Calculated properties

crystal  symmetry  case  measured  theory  result
CaMg$_{2}$F$_{6}$  P4$_{2}$/mnm, No. 136  -  -  r2SCAN  static dielectric constant 5.9
TlAgCd$_{2}$Se$_{4}$(1 1 $\bar{2}$)  Cm, No. 8  -  -  r2SCAN+rVV10  surface energy 0.46 J/m²
NdScSi  I4/mmm, No. 139  -  -  r2SCAN  density 4.91 g/cm³; energy above competing phases -31 meV/atom; states at Fermi level 0.51 per eV per atom
Co3CuN  Pm-3m  -  -  phonons alone in PBEsol, with the spins held in order, at 300 K  phonon-limited resistivity at 300 K 46.90 μΩ cm; phonon-limited mean free path of electrons at 300 K 5.0 nm
Ti$_{2}$V$_{2}$O$_{7}$(2 3 0)  P$\bar{1}$, No. 2  -  -  r2SCAN  surface energy 1.20 J/m²
Y$_{2}$Ti$_{3}$O$_{9}$  Pnma, No. 62  -  -  r2SCAN  electronic permittivity by r2SCAN 5.69
ScNi4P2  P42/mnm  (201) surface, no spin  -  r2SCAN  surface energy 1.87 J/m²
BaBi2O6  P-31m  -  -  G0W0@r2SCAN (with r2SCAN's spin-orbit coupling added)  calculated least direct gap by G0W0 with spin-orbit coupling 3.29 eV; calculated excess of the least direct gap over the band gap by G0W0 with spin-orbit coupling 0.05 eV
BiInSe$_{3}$  P2$_{1}$/m, No. 11  -  -  strained cells' levels (r2SCAN, without spin-orbit coupling)  electrons' deformation potential 2.2 eV
ordered Hf$_{0.125}$Zr$_{0.875}$  Immm, No. 71  -  -  r2SCAN, Reuss's bound at 300 K  Reuss bulk modulus at 300 K by r2SCAN 93.7 GPa
Mg$_{2}$InPN$_{4}$  Pmn2$_{1}$, No. 31  temperature: 300, mass of: Mg, mass: 65.4  -  Boltzmann equation in r2SCAN, with Mg's mass set to 65.4  mean lattice thermal conductivity at 300 K by the Boltzmann equation in r2SCAN, with one element's mass changed 31.94 W/(m K); lattice thermal conductivity in its best direction at 300 K by the Boltzmann equation in r2SCAN, with one element's mass changed 35.43 W/(m K); lattice thermal conductivity in its worst direction at 300 K by the Boltzmann equation in r2SCAN, with one element's mass changed 27.27 W/(m K); ratio of the best direction's lattice thermal conductivity to the worst's at 300 K by the Boltzmann equation in r2SCAN, with one element's mass changed 1.30; mean lattice thermal conductivity with one isotope of each element at 300 K by the Boltzmann equation in r2SCAN, with one element's mass changed 33.29 W/(m K); mean width of the phonons, as a share of their frequency, at 300 K by the Boltzmann equation in r2SCAN, with one element's mass changed 0.78 %
Ba$_{2}$W$_{2}$N$_{5}$  C2/m, No. 12  -  -  r2SCAN+rVV10  magnetic moment 0.00 μB per atom
NiPt$_{3}$Si$_{4}$(0 1 2)  P2$_{1}$/m, No. 11  spin polarization neglected  -  r2SCAN  work function 4.96 eV
ZnMnCr$_{4}$S$_{8}$  F$\bar{4}$3m, No. 216  start: r²SCAN  -  DFT (r2SCAN)  band gap of the r2SCAN run from which G0W0 starts 1.01 eV
Mn$_{4}$FeAl$_{5}$  P4/mmm, No. 123  -  -  r2SCAN+DMFT at 600 K with a fixed double counting  daylight transmittance of a metal's 10 nm film by DMFT 30 %; paramagnet's gap in DMFT's optics 0.0 eV; weight of the conductivity under 0.5 eV by DMFT, as a share of the bands' 40 %; absorption coefficient at 5000 nm by DMFT 26.8 per μm; reflectance at 5000 nm by DMFT 83 %; solar absorptance of a flat surface by DMFT 44.4 %
Tl2Cu2SnTe4  Ibam  (112) surface  -  r2SCAN  surface energy 0.18 J/m²
NiGaGe  F$\bar{4}$3m, No. 216  -  -  phonons alone in r2SCAN, at 300 K  mean free path of electrons at 300 K in r2SCAN, with any correction for spin-orbit coupling 10.0 nm; phonon-limited resistivity at 300 K 9.58 μΩ cm
Na2SiO3  Cmc21  -  -  AMSET without the carriers' screening of phonons (r2SCAN's bands fitted to HSE06's, with spin-orbit coupling)  mobility of holes at 600 K by AMSET 0.0 cm²/(V s); peak power factor with holes at 600 K by AMSET 1.3 μW/(cm K²); Seebeck coefficient with 10¹⁹ holes per cm³ at 600 K by AMSET 608 μV/K; peak figure of merit with holes at 600 K for an assumed lattice 0.08; mobility of holes at 600 K by AMSET along the second-best axis 0.0 cm²/(V s); rate at which polar phonons scatter holes in the pure crystal at 600 K 1153.8 per ps
cubic Ag1 Cu4 Tm1  No. 216  -  -  Meep, on r2SCAN  wire-grid extinction ratio at 248 nm 19.8 dB; wire-grid transmittance at 248 nm 43 %
CuZn$_{2}$(AsO$_{4}$)$_{2}$  P$\bar{1}$, No. 2  -  refractive index = 1.842 (at 589 nm, middle principal value)  r2SCAN+U with independent particles and r2SCAN+U's gap, at long wavelengths  long-wave birefringence by independent particles 0.124; long-wave refractive index by independent particles 1.93
FeVO4  Cmcm  gap: HSE06, wavelength: 193, thickness: 500  -  r2SCAN+U with independent particles and HSE06's gap  spread of the onset of absorption between polarisations 0.04 eV; absorption coefficient at 193 nm 89.70 per μm; limiting solar efficiency of a film 500 nm thick 1.0 %; electronic permittivity by independent particles 4.93; Abbe number 14.7
LiLaSe2  R-3m  (0001) surface  -  r2SCAN  ionization energy 5.20 eV
Zn$_{2}$GeSe$_{4}$  I$\bar{4}$2m, No. 121  -  -  HSE06  volume 25.0 Å³ per atom
Lu3ScO6  R-3  -  -  r2SCAN, harmonic  lowest optical phonon at Γ (negative if imaginary) by r2SCAN 86 cm⁻¹; highest phonon at Γ without the LO shift by r2SCAN 659 cm⁻¹; lowest phonon among the waves that double the cell (negative if imaginary) by r2SCAN 64 cm⁻¹; most imaginary phonon (negative, or 0 if there is none) by r2SCAN 0 cm⁻¹; top of the phonon spectrum by r2SCAN 671 cm⁻¹; mean phonon frequency by r2SCAN 329 cm⁻¹